DFT results

DFT (r2SCAN) run on LaUCd2Sb2O2 (P4mm) finished: mean Bader basin volume (La) = 20.7 Å³, mean Bader basin volume (U) = 21.7 Å³, mean Bader basin volume (Cd) = 20.7 Å³, mean Bader basin volume (Sb) = 34.7 Å³, mean Bader basin volume (O) = 13.5 Å³
r2SCAN+rVV10 run on BaSrZnS3 (Pnma) finished: volume = 25.1 Å³ per atom
DFT (r2SCAN) run on In2USnO8 (Cmmm) finished: electron density of states mass = 23 m_e, effective density of conduction states at 300 K = 2.8e+21 per cm³, distance to the next conduction band = 0.39 eV, hole mass = 2.5 m_e, hole density of states mass = 4.0 m_e, effective density of valence states at 300 K = 2e+20 per cm³
DFT (r2SCAN) run on LaPdAgSn2 (I-4m2) finished: colour CIELAB (L*) = 74, colour CIELAB (a*) = -1, colour CIELAB (b*) = 7, colour CIELAB (C*) = 7
r2SCAN+rVV10 run on hexagonal antiperovskite Ba3SbN finished: field gradient Vzz (Ba) = 6.20 ×10²¹ V/m², field gradient's asymmetry (Ba) = 0.90, quadrupole coupling size (Ba) = 35.4 MHz, highest NQR line (Ba) = 19.9 MHz, field gradient Vzz (Sb) = 3.55 ×10²¹ V/m², field gradient's asymmetry (Sb) = 0.00
r2SCAN+rVV10 shifted to the HSE06 gap run on CuSbTe2 (copper antimony ditelluride) (Pnma) finished: refractive index at long wavelengths = 4.31, electronic permittivity = 18.6, refractive index at 589 nm = 4.84, birefringence at long wavelengths = 0.735, birefringence at 589 nm = 0.466, onset of direct absorption at 1 per μm = 1.08 eV
r2SCAN+rVV10 run on RbNa2In3I6 (C2/m) finished: mean Bader charge (Rb) = 0.81 e, mean Bader charge (Na) = 0.87 e, mean Bader charge (In) = 0.63 e, mean Bader charge (I) = -0.74 e
DFT (r2SCAN) run on Sc2Ga8Al (P4/mmm) finished: quadrupole coupling size (Al) = 2.42 MHz, highest NQR line (Al) = 0.725 MHz
DFT (r2SCAN) run on Th6Mn23 (Fm-3m) finished: volume = 18.3 Å³ per atom [experimental value: volume = 16.93 Å³/atom (diffraction)]
DFT (r2SCAN) run on TiTaCrCo (F-43m) finished: mean Bader charge (Ti) = 1.26 e, mean Bader charge (Ta) = 0.43 e, mean Bader charge (Cr) = -0.51 e, mean Bader charge (Co) = -1.18 e
r2SCAN+U run on Cu2Fe3Ti(PO4)6 (P1) finished: net magnetic moment = 0.34 μB per atom
DFT (r2SCAN) run on Mn2NiCuN (P4/mmm) finished: colour CIELAB (L*) = 74, colour CIELAB (a*) = -6, colour CIELAB (b*) = 0.00, colour CIELAB (C*) = 6